C2H5NS (P21/c): theory against experiment

Volume. Measurements give 10.51 Å³/atom (100 K, diffraction). Calculations give 10.05 Å³/atom with r2SCAN+rVV10.